A neutral Sb-site vacancy (next to 3 Al and 1 Ga) in GaAl5As2Sb4 in No. 5 (calculated in a cell of 36 atoms) was studied in DFT-LDA, where its mean outward shift of the defect site's first shell of neighbours equals -0.243 Å and its largest shift of a host atom equals 0.737 Å. Within DFT (PBE), the (010) surface plane of ordered Ta0.5Nb0.5Al3 in No. 12 (9.6 Å thick layer) is found to have a work function of 4.07 eV. A Sb-on-Pb substitution in TaPb2ScO6 in No. 38 (on 1 of 6 sublattice sites) was studied in DFT (PBE), where its lattice constant a equals 8.356 Å, its lattice constant b equals 5.814 Å, its lattice constant c equals 5.822 Å, its mean distance from the doped site to its 3 nearest neighbours equals 2.045 Å and its change in volume per atom equals -0.531 %. Within DFT-LDA, a (110) film of Fe3Ni2 (about 8 Å thick ({321} on the underlying cubic axes)) is found to have a calculated band gap of 0.00 eV. The (100) surface of Ba2CaB2O6 in C2/m (12.6 Å film) was studied in HSE06@PBE, where its ionization potential equals 5.29 eV. In experiments on bulk Ga2PAs (alloy, F-43m), the band gap is 2.0 eV (300 K). The (11-20) surface of CuPt-ordered Ga2PAs in R3m (3.9 Å film) was studied in HSE06@PBE, where its calculated band gap equals 2.39 eV. Nb2W3 in Fmmm was studied in MACE-MPA-0 (machine-learned potential), where its bulk modulus equals 294 GPa. A neutral Al-site vacancy in ordered Nb3Al0.5In0.5 in No. 200 (calculated in a cell of 32 atoms) was studied in DFT (PBE), where its density of states within about 0.4 eV of the Fermi level equals 1.250 states/eV per atom.